{"formula": "CoAsO4", "sg": "C2/m, no. 12", "case": "(100) plane strained biaxially by +1.2%", "xc": "r2SCAN+D3(BJ)", "cell volume per atom [Å³/atom]": 10.5}
{"formula": "NiRh2LaB", "sg": "P4/mmm, no. 123", "xc": "PET-OMat-S (machine-learned potential)", "cell volume per atom [Å³/atom]": 15.0}
{"formula": "RhSn2", "sg": "Fm-3m", "xc": "DFT (PBEsol)", "cell volume per atom [Å³/atom]": 21.0, "experiment": "RhSn2 (I4/mcm): volume = 19.37 Å³/atom (diffraction)"}
{"formula": "MgZrZn", "sg": "P4/nmm", "case": "+1.2% biaxial strain in the (001) plane", "xc": "HSE12s", "cell volume per atom [Å³/atom]": 20.2}
{"formula": "AlIn2YN4", "sg": "I-4, no. 82", "xc": "r2SCAN meta-GGA", "cell volume per atom [Å³/atom]": 14.7}
{"formula": "Cu2SnS3", "sg": "Cc", "case": "at 3 GPa", "xc": "HISS", "cell volume per atom [Å³/atom]": 19.3, "experiment": "Cu2SnS3 (Cc) at ambient pressure: volume = 20.06 Å³/atom (293 K, diffraction)"}
{"formula": "YLaMg4", "sg": "F-43m, no. 216", "xc": "DFT (PBEsol)", "cell volume per atom [Å³/atom]": 26.3}
{"formula": "SbSeCl", "sg": "C2/m, no. 12", "xc": "HSE06+D3", "cell volume per atom [Å³/atom]": 28.2}